According to DFT (PBEsol), RhMn3Se8 (space group P-3m1, No. 164) (remark: doubtful: it includes the strain energy of another functional's geometry) has a formation energy of -0.45 eV per atom.

At the PET-OMat-S (machine-learned potential) level, TaMo2C (space group P6_3/mmc, No. 194) (remark: without LO-TO splitting) shows a highest zone-center phonon of 625 cm⁻¹.

At the r2SCAN meta-GGA level, Pb_In (site 7 of 7) in In7AlSb8 (space group P1, No. 1) (1-in-14 replacement) (remark: doubtful) shows a substitution energy of 0.87 eV.

At the r2SCAN meta-GGA level, the (11-20) surface of CsY2TlSe4 (space group P-6m2) (4.1 Å film) shows a surface energy of 0.41 J/m².

At the HSE06 hybrid DFT level, C substituting for Zn in LiNbO3-type ZnTiO3 (space group R3c) (1 in 8) shows a calculated widest gap near the Fermi level of 3.163 eV, a calculated gap between filled and empty levels of 0.000 eV, a net spin moment of the cell of 2 μB and a largest spin moment on one atom of 0.539 μB. When undoped ZnTiO3 (R-3) is measured, the band gap is 3.1 eV.

At the HSE06 hybrid DFT level, Te substituting for Br in a sheet of NbS2Br2 (1 in 12) (remark: doubtful) shows an ionization energy of 6.14 eV.

According to HSE06 hybrid DFT, the (001) surface plane of YRu4P2 (space group P4_2/mnm, No. 136) (film thickness 5.6 Å) has a density of states within about 0.2 eV of the Fermi level of 0.654 states/eV per atom.

According to HSE06 hybrid DFT, SrCu2AsSb (space group P4/nmm) has a calculated band gap of 0.00 eV.

At the DFT (PBEsol) level, Sb_Bi in Ba2Au7Bi (space group P-4m2, No. 115) (1-in-4 replacement) shows a density of states within about 0.4 eV of the Fermi level of 0.345 states/eV per atom.

According to BEEF-vdW, Mn3RuIn4Sn4 (space group P4, No. 75) has a calculated band gap of 0.00 eV.

At the HSE06 hybrid DFT level, Sr4IrO6 (space group R-3c, No. 167) shows a calculated widest gap near the Fermi level of 2.336 eV, a calculated gap between filled and empty levels of 1.102 eV and a largest spin moment on one atom of 0.695 μB.

At the DFT (PBEsol) level, TaAg2Pt2 (space group Cm, No. 8) shows a density of states within about 0.4 eV of the Fermi level of 0.358 states/eV per atom, a shear modulus (Hill average) of 80.95 GPa, a Young's modulus (Hill average) of 214.9 GPa, a highest zone-centre vibration of the computed cell of 202.3 cm⁻¹, an energy of mixing from TaAg4 and TaPt4 in the I4/m structure of -143.8 meV/atom and a Poisson's ratio (Hill average) of 0.328.

According to OFR2, Zr4V8W4C5N3 (space group Fmm2, No. 42) has a density of states within about 0.4 eV of the Fermi level of 0.472 states/eV per atom.

According to r2SCAN meta-GGA, NdO2 (space group C2/m, No. 12) has a magnetic moment of 1.00 μB per atom.

According to DFT (PBEsol), Ir_As^{×} in IrAsTe (space group P2_13, No. 198) (relative to the pure elements, supercell of 48 atoms) has a formation energy of 3.00 eV.

At the DFT (PBEsol) level, Ti5RhPd4 (space group P4/mmm, No. 123) shows an elastic constant C33 of 271.1 GPa, an elastic constant C44 of 82.73 GPa, a Poisson's ratio (Hill average) of 0.351, a longitudinal speed of sound in a polycrystal of 5.509 km/s, a transverse speed of sound in a polycrystal of 2.640 km/s and an elastic Debye temperature of 359.4 K.

According to MACE-MPA-0 (machine-learned potential), Ru4IrCo5 (space group P3m1, No. 156) has a shear modulus (Hill average) of 133.8 GPa, a Young's modulus (Hill average) of 343.4 GPa, an elastic constant C11 of 496.7 GPa, an elastic constant C12 of 180.5 GPa, an elastic constant C13 of 146.1 GPa and an elastic constant C33 of 447.4 GPa.

At the HISS level, Y_Mg^{×} in Mg2YAg (space group Cmcm, No. 63) (calculated in a cell of 32 atoms) shows a density of states within about 0.4 eV of the Fermi level of 0.522 states/eV per atom.

According to PBEsol+DMFT, the (010) surface plane of FeBi2SnO6 (space group P2_1/c, No. 14) (film thickness 12.0 Å) has a largest lasting moment of a d shell in the paramagnet of 3.849 μB and a largest instantaneous moment of a d shell of 3.871 μB.

According to rev-vdW-DF2, Si_Al in Cu2Sb-type MnAlGe (1-in-8 replacement) (remark: doubtful: it includes the strain energy of another functional's geometry) has a substitution energy of 0.76 eV.

According to HISS+SOC, the (010) surface plane of Y3CoTe (space group P2_1/m, No. 11) (film thickness 3.9 Å) has a work function of 2.63 eV.

At the r2SCAN meta-GGA level, Pd_Ni in Hf3Fe2Ni (space group P4/mmm, No. 123) (1-in-4 replacement) shows a density of states within about 0.4 eV of the Fermi level of 0.690 states/eV per atom.

According to MACE-MPA-0 (machine-learned potential), LaCo2SiP (space group I4mm, No. 107) has a volume of 15.7 Å³ per atom.

According to r2SCAN meta-GGA, RbBr4 (space group P1, No. 1) has a lattice constant a of 5.735 Å, a lattice constant b of 7.416 Å and a lattice constant c of 9.292 Å.

According to MS0, Co2MgSi (space group Immm, No. 71) has a volume of 11.2 Å³ per atom.

At the rVV10 level, the (101) surface plane of TaSn2 (space group I4/mcm, No. 140) (film thickness 10.8 Å) (remark: doubtful: it includes the strain energy of another functional's geometry) shows a surface energy of 1.15 J/m².

At the MS1 level, the (100) surface plane of Na2MgSnSe4 (space group I-4, No. 82) (film thickness 17.2 Å) shows an electron affinity of 3.94 eV.

At the BLYP+D3(BJ) level, AgCuS (space group Cmcm, No. 63) shows a calculated widest gap near the Fermi level of 0.351 eV and a calculated gap between filled and empty levels of 0.351 eV. Measurements on AgCuS (room-temperature orthorhombic (beta), Cmc21) find a band gap of 1.25 eV (powder, 300 K, diffuse reflectance).

At the r2SCAN+rVV10 level, P_S in MoSTe (space group Pnma, No. 62) (1-in-8 replacement) (remark: doubtful: the moment doesn't fit the electron count, so bands are partly filled on this k-mesh) shows a net spin moment of the cell of 0.774 μB and a largest spin moment on one atom of 0.182 μB.

According to r2SCAN+D4, Li_Hg in Mg3Cd2HgTe6 (space group P3m1, No. 156) (1-in-4 replacement) (remark: doubtful: the moment doesn't fit the electron count, so bands are partly filled on this k-mesh) has a net spin moment of the cell of 0.552 μB and a largest spin moment on one atom of 0.086 μB.

At the HLE16 level, P_S (site 2 of 2) in Na3BS3 (space group C2/c, No. 15) (1-in-12 replacement) shows a net spin moment of the cell of 1.003 μB and a largest spin moment on one atom of 0.452 μB.

At the r2SCAN meta-GGA level, BaAgCrTe3 (space group P2_1/m, No. 11) shows a calculated gap between filled and empty levels of 0.167 eV.